Calculated properties

In the lab, Nb14S5 (Pnma) shows a volume of 16.24 Å³/atom (diffraction).
Q: What does r2SCAN+rVV10 give for Nb₁₄S₅ (Pnma, #62)?
A: The mean atomic volume is 16.3 Å3/atom.

Q: What does GGA-PBEsol give for YTaGe (P4/nmm)?
A: The shear modulus is 48 GPa and the Young's modulus is 125 GPa.